First-principles data

Calculations on monoclinic BaSO<sub>3</sub> (P2<sub>1</sub>/m, No. 11) with HLE16 yield a theoretical lowest direct bandgap of 5.499 eV.
Calculations on hexagonal W<sub>4</sub>Ni<sub>3</sub> intermetallic (P6/mmm, No. 191) with GGA-PBEsol yield a bulk modulus B<sub>0</sub> of 299 GPa.
With HSE06+D3(BJ), we obtain for HgO (P3221) an average volume per atom of 16.3 Å³/atom. When HgO (Imm2) is measured, the volume is 16.13 Å³/atom (diffraction).
With r²SCAN, we obtain for orthorhombic Al<sub>5</sub>N<sub>2</sub>P<sub>3</sub> (Imm2, No. 44) (remark: without LO-TO splitting) an ω<sub>max</sub>(Γ) of 713 cm^-1.
Calculations on cubic MoV intermetallic (Pm-3m, No. 221) with vdW-DF2 yield a N(E) within ~0.2 eV of E<sub>F</sub> of 0.761 states/eV per atom and an average electron speed at the Fermi level of 6.178 10⁵ m/s.
With DFT-LDA, we obtain for Rb2NbO3F (I4mm) a hole effective mass m<sub>h</sub>* harmonically averaged over directions of 1.656 m_e.
With GGA-PBEsol, we obtain for C54 RuAl<sub>2</sub> (uniaxial strain ∥ [010]: -1.5%) an average volume per atom of 13.6 Å³/atom.
Calculations on orthorhombic Pt<sub>3</sub>Pd intermetallic (Cmmm, No. 65) with DFT-LDA yield an average volume per atom of 14.5 Å³/atom.
Calculations on orthorhombic ordered K<sub>0.5</sub>Na<sub>0.5</sub>Mg<sub>0.25</sub>Zn<sub>0.75</sub>P (Fmm2, No. 42) with HSE (remark: doubtful) yield a hole effective mass m<sub>h</sub>* harmonically averaged over directions of 0.557 m_e.
With LAK, we obtain for KMg4SbBi2 (P4/mmm) (+2.4% uniaxial strain along [001]) an E(ε) − E(0) of 1.857 meV per atom and a uniaxial stress (+ tensile, − compressive) of 0.784 GPa.
With HSE, we obtain for orthorhombic ordered Ga<sub>0.25</sub>Al<sub>0.75</sub>P<sub>0.5</sub>As<sub>0.5</sub> (Pmm2, No. 25) (at 6 GPa) a theoretical band gap of 1.99 eV.
With LDA+U, we obtain for cubic BaFeO<sub>3</sub> (barium iron oxide) (Pm-3m, No. 221) a N(E) within ~0.2 eV of E<sub>F</sub> of 0.189 states/eV per atom, a spin polarization near the Fermi level of 56.04 % and a largest local spin magnetic moment μ<sub>spin</sub> of 3.635 μ_B.
With GGA-PBEsol, we obtain for orthorhombic Zr<sub>3</sub>Sn intermetallic (Cmcm, No. 63) a lowest Γ-point phonon frequency excluding acoustic modes (imaginary reported as negative) of 75.54 cm^-1.
With r²SCAN, we obtain for Na3Ag2AuF6 (C2/m) (-1.6% biaxial strain in the (001) plane) an average volume per atom of 14.6 Å³/atom.
Calculations on monoclinic ordered InTe<sub>0.25</sub>Se<sub>0.25</sub>S<sub>0.5</sub> (Cm, No. 8) with r2SCAN+D3(BJ) yield a mean In–neighbor distance (4 nearest neighbors) of 2.673 Å.
Calculations on tetragonal SrIr<sub>2</sub>In<sub>2</sub> intermetallic (I4/mmm, No. 139) with GGA-PBEsol yield an E<sub>form</sub> of -0.28 eV/atom.